Calculated properties

| compound | space group | system | method | calculated band gap [eV] | measured |
|---|---|---|---|---|---|
| ScTaO4 | #30 | - | LDA | 3.44 | - |
| SrZnBiSb(1 0 0) slab | #139 | 4.5 Å thick film | PBEsol | 0.38 | - |
| LaScSe2 | #166 | - | LDA | 0.00 | - |
| Cu2GeS3(1 0 0) slab | #36 | 11.0 Å thick film | r2SCAN+rVV10 | 1.02 | bulk Cu2GeS3 (Cc): band gap 1.59 eV (exciton photoluminescence) |
| NiAgCu3 | #160 | - | PBEsol | 0.00 | - |
| KTlSe2 | #140 | - | HSE12s+SOC | 1.90 | - |
| Ba5CaMg4(1 0 1) slab | #123 | 16.7 Å thick film | BEEF-vdW | 0.00 | - |
| Ta2WMo3N4 | P4mm | (110) surface, 6.4 Å film | HSE06 | 0.00 | - |